At the DFT (PBEsol) level, lithium hydride (Fm3̄m) (remark: without LO-TO splitting) shows a highest optical phonon frequency at Γ of 621 cm⁻¹. Experimentally, LiH (Fm-3m) has a highest zone-centre phonon of 592 cm⁻¹ (zone-centre TO phonon).
At the DFT (PBEsol) level, Td-tungsten(IV) telluride (remark: without LO-TO splitting) shows a highest optical phonon frequency at Γ of 237 cm⁻¹.